Simulation summary

Within r2SCAN, Mg₂SSe in F4̄3m, #216 is found to have a heat of formation of -1.6 eV/atom. Within PBE, rubidium vanadium fluoride (RbVF₃) in Pm3̄m, #221 is found to have a bulk elastic modulus of 68 GPa. Within rigid-ion Morse (force field), cuprite (copper(I) oxide) (+1.2% isotropic strain within the (001) plane) is found to have a min. optical phonon freq. at Γ (imag. as negative) of -46.84 cm⁻¹. Experiment gives CdTe (F-43m) at ambient pressure a band gap of 1.44 eV (298 K). Within PBEsol, zincblende cadmium telluride (at p = 3 GPa) is found to have a calculated VBM–CBM gap of 0.8 eV. YScAlN3 in Amm2 (at 12 GPa) was studied in PBE0, where its calculated VBM–CBM gap equals 2.1 eV. barium calcium titanium oxide (Ba₂CaTi₃O₉) in P4/mmm, #123 was studied in rigid-ion Morse (force field), where its single-crystal elastic constant C44 equals 121.8 GPa. In the lab, CdS (F-43m) shows a band gap of 2.41 eV (cubic). zincblende cadmium sulphide in F4̄3m, #216 was studied in GW (G₀W₀@PBE), where its calculated min. direct gap equals 1.874 eV. Within PBE, TiTaCo₂ intermetallic in P4/mmm, #123 is found to have a crystal density of 10.66 g/cm³, an average distance from each atom to its closest neighbor of 2.555 angstrom, a unit cell dimension a of 2.859 angstrom, a c-axis lattice parameter of 6.609 angstrom and a mean Co-site bond distance (CN = 14) of 2.783 angstrom. Within PBEsol, W₃SiC₄ in P4̄3m, #215 is found to have a mean atomic volume of 12 A^3/atom. Within PBE, indium copper oxide (In₃Cu₅O₄) in C2/m, #12 is found to have a mean atomic volume of 18 A^3/atom. Sb₂TeSe in P3m1, #156 (cell parameters taken from Bi₂TeSe) was studied in HSE06 (remark: doubtful: the gap is so narrow that the bands may be crossed or inverted), where its calculated min. direct gap equals 0.100 eV. Experimentally, MgSe (cubic) has a density of 4.2 g/cm³. Within PBE, zincblende magnesium selenide in F4̄3m, #216 is found to have a crystal density of 3.190 g/cm³, an average distance from each atom to its closest neighbor of 2.594 angstrom, a unit cell dimension a of 5.991 angstrom and a mean Mg-site bond distance (CN = 4) of 2.594 angstrom. When RuS2 (Pa-3) at ambient pressure is measured, the volume is 14.72 Å³/atom (diffraction). Within r2SCAN, laurite (ruthenium disulphide) (at p = 6 GPa) is found to have a mean atomic volume of 14 A^3/atom. Experiment gives TiO2 (anatase, I41/amd) a smallest direct gap of 3.98 eV (experiment quoted from earlier work). Within WC, titania (TiO₂) in P4₂/nmc, #137 is found to have a calculated min. direct gap of 2.525 eV. Experimentally, unstrained ZnSb (Pbca) has a volume of 24.41 Å³/atom (diffraction). CdSb-type zinc monoantimonide (+2% [100] uniaxial strain) was studied in r2SCAN, where its mean atomic volume equals 25 A^3/atom. Within PBE, In₂V₂O₃S₃ in C2, #5 (AFM, alternating (100) planes) is found to have an average DOS within approximately ±0.4 eV of the Fermi level of 0.457 states/eV per atom, a maximum spin magnetic moment on a single atom of 1.187 Bohr magnetons and an energy relative to the ferromagnetically initialized configuration of 76.93 meV per V atom. tungsten molybdenum silicide (W₂MoSi₆) in C222, #21 (-1% [001] uniaxial strain) was studied in PBE, where its distance from molybdenum to the furthest atom in its first coordination sphere equals 2.705 angstrom and its ⟨ε⊥⟩ equals 0.285 %. Within MEAM (force field), Fe₂CoNi intermetallic in P4/mmm, #123 (+0.5% isotropic strain within the (100) plane) is found to have a mean atomic volume of 12 A^3/atom. SnSi4Ge5 in Cm was studied in LDA, where its effective mass of electrons equals 0.27 m₀. Within PET-OMat-S (machine-learned potential), vanadium chromium oxide (VCr₂O₆) in P4̄2₁m, #113 is found to have an energy relative to the P42/mnm ordering of -9.794 meV per atom. Within PET-OMat-S (machine-learned potential), Co₃Cu intermetallic in P6̄m2, #187 is found to have a bulk elastic modulus of 172 GPa. A sheet of Mo₂SSe₃ (+0.8% uniaxial strain along the shortest lattice vector) was studied in r2SCAN, where its calculated VBM–CBM gap equals 1.7 eV. Within PET-OMAD-S (machine-learned potential), Ta₂WMoAl₁₂ intermetallic in Pmmm, #47 is found to have a heat of formation of -0.3 eV/atom. Within PBE, LaAgGe₂O₆ in P4/mmm, #123 (at p = 8 GPa) is found to have a unit cell dimension a of 3.756 angstrom, a c-axis lattice parameter of 7.710 angstrom, a crystal density of 7.452 g/cm³, an average distance from each atom to its closest neighbor of 2.033 angstrom and a mean Ge-site bond distance (CN = 6) of 1.905 angstrom.